Computed values

When CuLi2Pb [F-43m, No. 216] (lattice fixed to that of Li2CuSn) is calculated with LDA, the density of states within about 0.2 eV of the Fermi energy is 0.233 states/eV per atom, the Fermi velocity averaged over the Fermi surface is 10.87 10⁵ m/s, the Hill-averaged shear modulus G_H is 37.63 GPa, the isotropic Young's modulus in the Voigt–Reuss–Hill (VRH) scheme is 97.86 GPa, the elastic constant C11 is 105.0 GPa and the elastic constant C12 is 70.04 GPa.
We ran rev-vdW-DF2 on antiperovskite Sc3InN [Pm-3m] and found that its density of states within about 0.2 eV of the Fermi energy is 0.479 states/eV per atom.
We ran GGA-PBE on B2 AlRu [Pm-3m, No. 221] and found that its density of states within about 0.2 eV of the Fermi energy is 0.814 states/eV per atom, its Fermi velocity averaged over the Fermi surface is 5.439 10⁵ m/s, its Hill-averaged shear modulus G_H is 107.7 GPa, its isotropic Young's modulus in the Voigt–Reuss–Hill (VRH) scheme is 274.8 GPa, its elastic constant C11 is 316.9 GPa and its elastic constant C12 is 148.5 GPa. As measured, AlRu (Pm-3m) has a shear modulus of 106 GPa (polycrystal, experimental column of Table 8) and a Young's modulus of 271 GPa (polycrystal, experimental column of Table 8).
We ran GGA-PBEsol on CoCu2Mo [P4mm, No. 99] (lattice fixed to that of TiCoCu2) and found that its density of states within about 0.2 eV of the Fermi energy is 1.127 states/eV per atom, its Fermi velocity averaged over the Fermi surface is 1.707 10⁵ m/s, its spin polarisation in the vicinity of the Fermi level is -4.53 %, its maximum local spin moment is 0.106 Bohr magnetons, its direction-averaged Drude plasma frequency is 3.383 eV and its ω_p (basal plane) is 3.145 eV.
We ran GGA-PBEsol on bcc Mo (at 7.5 GPa) and found that its density of states within about 0.2 eV of the Fermi energy is 0.613 states/eV per atom, its Fermi velocity averaged over the Fermi surface is 8.180 10⁵ m/s, its direction-averaged Drude plasma frequency is 9.124 eV and its orientation-averaged ρλ product is 5.643 10⁻¹⁶ Ω m². When Mo (Im-3m) is measured, the product of resistivity and mean free path is 7.7 10⁻¹⁶ Ω m² (film, 295 K, by Fuchs' model, Fuchs-Sondheimer fit of resistivity against thickness). When Mo (Im-3m) at ambient pressure is measured, the plasma energy is 7.46 eV (Drude fit by eye to infrared optical constants).
We ran LDA on ZrTa2C3 [I4/mmm] and found that its density of states within about 0.2 eV of the Fermi energy is 0.299 states/eV per atom.
We ran GGA-PBEsol on NbRu2Ti [P4/mmm, No. 123] and found that its density of states within about 0.2 eV of the Fermi energy is 0.760 states/eV per atom, its Fermi velocity averaged over the Fermi surface is 3.252 10⁵ m/s, its Hill-averaged shear modulus G_H is 87.05 GPa, its isotropic Young's modulus in the Voigt–Reuss–Hill (VRH) scheme is 233.6 GPa, its elastic constant C11 is 365.1 GPa and its elastic constant C12 is 169.5 GPa.
We ran r²SCAN on Au [I4/mmm, No. 139] and found that its density of states within about 0.2 eV of the Fermi energy is 0.270 states/eV per atom, its Fermi velocity averaged over the Fermi surface is 14.31 10⁵ m/s, its direction-averaged Drude plasma frequency is 9.143 eV, its ω_p (basal plane) is 9.154 eV, its free-carrier plasma energy in the c direction is 9.122 eV and its orientation-averaged ρλ product is 8.554 10⁻¹⁶ Ω m². Measurements on Au (Fm-3m) find a plasma energy of 9 eV, a plasma energy of 8.45 eV (Drude fit to optical data) and a plasma energy of 9.1 eV (Drude plasma energy).
We ran GGA-PBEsol on B2 LaMg [Pm-3m, No. 221] (under uniaxial strain of +1% in the [001] direction) and found that its density of states within about 0.2 eV of the Fermi energy is 0.991 states/eV per atom, its Fermi velocity averaged over the Fermi surface is 3.704 10⁵ m/s, its direction-averaged Drude plasma frequency is 3.789 eV, its ω_p (basal plane) is 3.779 eV, its free-carrier plasma energy in the c direction is 3.810 eV and its orientation-averaged ρλ product is 14.49 10⁻¹⁶ Ω m².
We ran r²SCAN on B2 MgY [Pm-3m, No. 221] and found that its density of states within about 0.2 eV of the Fermi energy is 1.120 states/eV per atom and its Fermi velocity averaged over the Fermi surface is 3.435 10⁵ m/s.
When Ga2PSb [P3m1, No. 156] is calculated with revPBE, the density of states within about 0.2 eV of the Fermi energy is 0.038 states/eV per atom.
We ran GGA-PBE on Al2Ge2La [P-3m1, No. 164] and found that its density of states within about 0.2 eV of the Fermi energy is 0.367 states/eV per atom.
When CGaTi2 MAX phase [P63/mmc, No. 194] (lattice fixed to that of Ti2AlC) is calculated with GGA-PBEsol, the density of states within about 0.2 eV of the Fermi energy is 0.338 states/eV per atom.
When AuIn2 [Fm-3m, No. 225] is calculated with r²SCAN, the density of states within about 0.2 eV of the Fermi energy is 0.335 states/eV per atom, the Fermi velocity averaged over the Fermi surface is 11.89 10⁵ m/s, the direction-averaged Drude plasma frequency is 7.534 eV and the orientation-averaged ρλ product is 11.18 10⁻¹⁶ Ω m².
When Hf2Au [I4/mmm] (+2.4% biaxial strain in the (001) plane, other dimensions held) is calculated with PBE+rVV10L, the density of states within about 0.2 eV of the Fermi energy is 0.400 states/eV per atom, the Fermi velocity averaged over the Fermi surface is 4.376 10⁵ m/s, the elastic strain energy is 20.42 meV/atom and the mean in-plane stress (negative in compression) is 6.462 GPa.
When B2 IrAl [Pm-3m] (at 2.5 GPa) is calculated with GGA-PBE (remark: doubtful), the density of states within about 0.2 eV of the Fermi energy is 0.280 states/eV per atom.
When Ti [P6/mmm, No. 191] (at 3 GPa) is calculated with GGA-PBE (remark: doubtful: the average over energy may be far from the value at the Fermi level itself, and can even change the other way), the density of states within about 0.2 eV of the Fermi energy is 0.939 states/eV per atom.
When Al2NP [P-4m2, No. 115] is calculated with GGA-PBE, the density of states within about 0.2 eV of the Fermi energy is 0.091 states/eV per atom.
We ran vdW-DF-cx on rock-salt TiN [Fm-3m] and found that its density of states within about 0.2 eV of the Fermi energy is 0.409 states/eV per atom and its Fermi velocity averaged over the Fermi surface is 7.245 10⁵ m/s.
We ran GGA-PBEsol on half-Heusler CoNbSb and found that its density of states within about 0.2 eV of the Fermi energy is 1.533 states/eV per atom, its Fermi velocity averaged over the Fermi surface is 2.082 10⁵ m/s, its Hill-averaged shear modulus G_H is 66.33 GPa, its isotropic Young's modulus in the Voigt–Reuss–Hill (VRH) scheme is 176.6 GPa, its elastic constant C11 is 293.2 GPa and its elastic constant C12 is 115.2 GPa.
We ran SCAN on GeMgSc [P63/mmc, No. 194] and found that its density of states within about 0.2 eV of the Fermi energy is 0.442 states/eV per atom.
We ran GGA-PBE on body-centered cubic V and found that its density of states within about 0.2 eV of the Fermi energy is 1.716 states/eV per atom and its Fermi velocity averaged over the Fermi surface is 4.081 10⁵ m/s.
We ran GGA-PBEsol on rock-salt CTi [Fm-3m, No. 225] (-0.8% (110) biaxial strain) and found that its density of states within about 0.2 eV of the Fermi energy is 0.149 states/eV per atom, its direction-averaged Drude plasma frequency is 3.590 eV, its orientation-averaged ρλ product is 23.90 10⁻¹⁶ Ω m², its elastic strain energy is 2.278 meV/atom and its mean in-plane stress (negative in compression) is -4.705 GPa.
We ran r²SCAN on L12 ScAl3 [Pm-3m] (at 2.5 GPa) and found that its density of states within about 0.2 eV of the Fermi energy is 0.280 states/eV per atom, its Fermi velocity averaged over the Fermi surface is 8.336 10⁵ m/s, its direction-averaged Drude plasma frequency is 5.980 eV and its orientation-averaged ρλ product is 13.05 10⁻¹⁶ Ω m².
When cubic ReO3 [Pm-3m] (at 15 GPa) is calculated with GGA-PBEsol, the density of states within about 0.2 eV of the Fermi energy is 0.201 states/eV per atom, the Fermi velocity averaged over the Fermi surface is 9.280 10⁵ m/s, the Hill-averaged shear modulus G_H is 139.5 GPa, the isotropic Young's modulus in the Voigt–Reuss–Hill (VRH) scheme is 366.2 GPa, the elastic constant C11 is 819.5 GPa and the elastic constant C12 is 79.04 GPa. Experiment gives ReO3 (ReO3 type, Pm-3m) at ambient pressure a C11 of 570 GPa (single crystal, 303 K, free vibration resonance) and a C12 of 7 GPa (single crystal, 303 K, free vibration resonance). Experiment gives ReO3 (cubic, Pm-3m) at ambient pressure a shear modulus of 125.76 GPa (293 K, Hill average from single-crystal elastic constants, resonance).
We ran WC on TiZrN2 [P-6m2] and found that its density of states within about 0.2 eV of the Fermi energy is 0.275 states/eV per atom.
When AlB2-type B2Mg (+1.6% strain along [0001], no Poisson relaxation) is calculated with LDA, the density of states within about 0.2 eV of the Fermi energy is 0.236 states/eV per atom and the Fermi velocity averaged over the Fermi surface is 8.302 10⁵ m/s.
We ran r²SCAN on AgAl [P213, No. 198] (lattice fixed to that of PdAl) and found that its density of states within about 0.2 eV of the Fermi energy is 0.231 states/eV per atom.
When Ti3W5 [R32, No. 155] (lattice fixed to that of W5Mo3) is calculated with AM05, the density of states within about 0.2 eV of the Fermi energy is 1.119 states/eV per atom.
When D022 NbPd3 [I4/mmm] is calculated with r²SCAN, the density of states within about 0.2 eV of the Fermi energy is 0.452 states/eV per atom, the Fermi velocity averaged over the Fermi surface is 4.764 10⁵ m/s, the ω_p (basal plane) is 4.926 eV, the free-carrier plasma energy in the c direction is 3.660 eV, the basal-plane resistivity scaling figure of merit (ρ_0λ) is 11.58 10⁻¹⁶ Ω m² and the ρλ product along [001] is 18.95 10⁻¹⁶ Ω m².
When dhcp Ag (starting from the P63/mmc structure) is calculated with GGA-PBEsol, the density of states within about 0.2 eV of the Fermi energy is 0.270 states/eV per atom, the direction-averaged Drude plasma frequency is 8.988 eV, the ω_p (basal plane) is 8.992 eV, the free-carrier plasma energy in the c direction is 8.979 eV, the orientation-averaged ρλ product is 8.486 10⁻¹⁶ Ω m² and the basal-plane resistivity scaling figure of merit (ρ_0λ) is 8.315 10⁻¹⁶ Ω m². In the lab, Ag (Fm-3m) shows a plasma energy of 9.02 eV (Drude fit to optical data) and a plasma energy of 9.2 eV (Drude fit with constant interband permittivity).
When CsCl-type YZn is calculated with WC, the density of states within about 0.2 eV of the Fermi energy is 1.158 states/eV per atom and the Fermi velocity averaged over the Fermi surface is 2.869 10⁵ m/s.